Formula  Space group  Functional  Result  measured
ScAu  Pm-3m  BLYP  lattice parameter a 3.455 Å  a = 3.369 Å (experimental lattice constant quoted from earlier work)
chalcopyrite CuInSe2  I-42d  LAK  lattice parameter a 5.914 Å; cell parameter along the c axis 11.863 Å  a = 5.785, c = 11.57 Å (chalcopyrite, 298 K)
USi2  I41/amd  vdW-DF3-opt2  lattice parameter a 3.887 Å; cell parameter along the c axis 14.169 Å  a = 3.922, c = 14.154 Å
rhombohedral CsGeBr3  R3m  AM05  lattice parameter a 7.932 Å; cell parameter along the c axis 10.057 Å  a = 7.899, c = 9.998 Å (powder X-ray diffraction)
cubic Laves phase NbCo₂  -  optB86b-vdW  lattice parameter a 6.683 Å  a = 6.769 Å (C15, powder, XRD Rietveld)
CePt  Cmcm  HSE06+D3  lattice parameter a 3.831 Å; unit-cell parameter b 10.720 Å; cell parameter along the c axis 4.507 Å  a = 3.884, b = 10.845, c = 4.516 Å (diffraction, on the paper's own axes)
hcp Dy  P63/mmc  optB88-vdW  lattice parameter a 3.569 Å; cell parameter along the c axis 5.575 Å  a = 3.591, c = 5.65 Å (hcp (α), 297 K)
elpasolite Cs₂AgSbCl₆  -  PBE0  lattice parameter a 10.792 Å  a = 10.701 Å (powder X-ray diffraction)